Computed values

Formula  Symmetry  System  Theory  Remark  Result  observed
Be2 Na1 P2  P3̄m1  -  linear response in PBEsol  -  electron-phonon coupling λ 0.72  -
CuPaCl6  R-3  -  r²SCAN  -  net moment 0.0 μB/atom  -
CdGa2I8  P-3  -  r²SCAN, averaged at 300 K  -  mean hole mass 4.44 mₑ  -
AgZnInSe3  Cm  -  HSE  -  theoretical least direct gap 0.95 eV  -
Ba2 O7 Si2 Zn1  C2/c  -  r²SCAN+rVV10  -  lowest optical vibration at Γ 75 cm⁻¹; highest vibration at Γ, with the longitudinal shift 1055 cm⁻¹  -
Ca1 H1 I1 Se1  P6₃mc  -  r²SCAN+rVV10  -  energy of formation -1.2 eV/atom  -
Cs1 P1 S4 Zn1  P4/n  -  r²SCAN+rVV10  -  net moment 0.0 μB/atom  -
As2 Ba2 O1 Zn2  P6̄m2  -  r²SCAN  -  net moment 0.0 μB/atom  -
AgAlO2  I-42d  gap: HSE06, wavelength: 532, thickness: 500  r²SCAN with independent particles and HSE06's gap, where absorption reaches 1 per μm  by direct transitions alone, 0.45 eV above the indirect gap  photon energy at which absorption reaches 1 per μm 2.77 eV  -
C2 Nb3 S2  R3̄m  -  r²SCAN  -  volume 15 Å³/atom  -
Na2Te2  Pbam  -  r²SCAN+rVV10  -  volume 28 Å³/atom  -
Cs2 H4 Mg1  C2/m  -  r²SCAN  -  change of the mean refractive index with pressure 47.67 10⁻³ per GPa; largest Brillouin figure n⁷p²/ρv 415.9 10⁻⁹ m² s/kg  -
F9 Pb3 Rb2 Tl1  P3c1  -  r²SCAN  -  net moment 0.0 μB/atom  -
Ba1 Br2 F1  Cmce  -  r²SCAN+rVV10  -  volume 27 Å³/atom  -
Ca1 Hf2 S4  P2/m  -  r²SCAN  -  least plasma energy over polarisations 1.89 eV; share of sunlight that a flat surface absorbs 56 %; plasmonic quality −ε1/ε2 at 633 nm 0.00; reflectance at 633 nm 15 %; transmittance of daylight through a film 10 nm thick 79 %; contrast of the reflectance between polarisations at 633 nm 22 points  -
Sr2ZnWO6  I4/m  -  HSE  -  theoretical band gap 4.6 eV  -
Bi13O20  P23  no spin  r²SCAN+rVV10  -  volume 16 Å³/atom  Bi13O20 (I23): volume = 16.32 Å³/atom (diffraction)
Zn(NH3)CN2  P21/c  -  r²SCAN+rVV10  -  density 2.50 g/cm³; energy above competing phases 10 meV/atom; cohesive energy 4.12 eV/atom  -
double perovskite Ba2YSbO6  Fm-3m  -  r²SCAN  -  static permittivity 22  static permittivity = 25 (cubic)
Ba1 Ca2 Sr1 Te4  P6₃/mmc  -  r²SCAN+rVV10  -  energy of formation -2.0 eV/atom  -
Mo1 P3  Pnma  -  r²SCAN, at 300 K with vibrations  -  volume at 300 K with vibrations by r2SCAN 16.28 Å³ per atom  -
Mg3In  I4/mmm  -  r²SCAN  -  share of sunlight that a flat surface absorbs 16 %; plasmonic quality −ε1/ε2 at 250 nm 4.94; reflectance at 250 nm 86 %; transmittance of daylight through a film 10 nm thick 18 %; contrast of the reflectance between polarisations at 250 nm 1 points  -
Nb1 S6 Ti1  Pm  -  r²SCAN  -  volume 20 Å³/atom  -
LaNi5H3  P6mm  -  r²SCAN  -  volume 11 Å³/atom  -